Computed values

Crystal	Symmetry	System	Functional	Remark	Result	experimental value
LaScTa2Se8	Cm	-	MACE-MPA-0 (machine-learned potential)	-	lowest zone-center optical phonon frequency (negative if imaginary) 27.62 1/cm	-
β-quartz silicon(IV) oxide	-	+1.5% [1-100] uniaxial strain, lateral dimensions fixed	GGA-PBEsol	-	calculated E_g^dir 5.671 eV	unstrained SiO2 (P42/mnm): optical gap = 8.75 eV (single crystal, 290 K, optical absorption threshold)
iridium ditelluride (IrTe2)	C2/m	-	PBE+D3(BJ)	-	enthalpy of formation -0.30 eV/atom	-
AlBP2	P-4m2	-	GGA-PBE	-	volume 16.0 Å3/atom	-
MgSnZn2O4	Cm	+4.5% [001] uniaxial strain	LDA (VWN)	-	calculated E_g^dir 1.535 eV	-
NiCo2Se4	Fd-3m	(001)-plane biaxial strain: -3%, cell clamped out of plane	PET-OMat-S (machine-learned potential)	-	strain energy E_s 24.58 meV per atom; average in-plane stress (σ_xx + σ_yy)/2 (tensile > 0) -8.145 GPa	-
Nd2ZnO4	I4/mmm	-	GGA-PBEsol	-	volume 13.2 Å3/atom	-
Mn2OSe	P-4m2	+2% (001) biaxial strain	rVV10+U	-	calculated E_g^dir 1.421 eV	-
PtNi3GeSi3	Pm	-	GGA-PBEsol	-	shortest Ni–neighbor distance in the first coordination shell 2.240 Å; distance from Ni to its farthest first-shell neighbor 2.808 Å	-
ZrTaSiN	R3m	-	MACE-MPA-0 (machine-learned potential)	-	enthalpy of formation -0.77 eV/atom	-
rock-salt KBr	Fm-3m	-	GW (G0W0@PBE)	-	calculated band gap 6.91 eV	band gap = 7.4 eV
Li5CdAg6Sn4	Fmm2	-3% uniaxial strain along [001]	GGA-PBE	-	volume 18.7 Å3/atom	-
GeSn2N4	P21/m	[100]–[010] shear strain: +5.4%	LDA	doubtful	directional harmonic mean hole mass ⟨1/m_h*⟩⁻¹ 1.993 m_e	-
InGaAlN3	P3m1	+2.4% [0001] uniaxial strain	GGA-PBE	-	calculated E_g^dir 0.648 eV	-
ordered Ga0.5Sc0.5N	Pmc21	in the unit cell of GaAlN2	GGA-PBE	-	effective mass of electrons 0.38 m_e	-
YInN2	P4/nmm	-	GGA-PBE	-	lowest zone-center optical phonon frequency (negative if imaginary) 89.22 1/cm	-
RbAg4In6	P-6m2	at 8 GPa	GGA-PBEsol	-	volume 20.9 Å3/atom	-
TaVO5	Pmn21	(010)-plane biaxial strain: +1.6%, cell clamped out of plane	PET-OMAD-S+D3(BJ) (machine-learned potential)	without LO-TO splitting	maximum zone-center phonon frequency (no LO-TO splitting) 961 1/cm	-
Pd6GeSi2	P-6	-	SCAN	-	volume 14.2 Å3/atom	-
SbVAs2Cl2	P-6m2	-	PBE+D3(BJ)	-	enthalpy of formation -0.24 eV/atom	-
Zn2BTaAs4	I-4	-	GGA-PBEsol	doubtful: the gap is so narrow that the bands may be crossed or inverted	calculated E_g^dir 0.195 eV	-
GeBiSbTe4	-	sheet, +1% biaxial strain in its plane	GLLB-SC	-	effective mass of electrons 0.11 m_e	-
TiGe3C4	P3m1	-	GFN1-xTB (tight binding)	-	second-order elastic constant C13 86.48 GPa; second-order elastic constant C33 275.6 GPa; second-order elastic constant C44 57.88 GPa	-
aluminium orthophosphate (AlPO4)	I-4	-	GGA-PBEsol	-	bulk modulus K 20 GPa	AlPO4 (berlinite, P3121): bulk modulus = 29.3 GPa (single crystal, 298 K, adiabatic)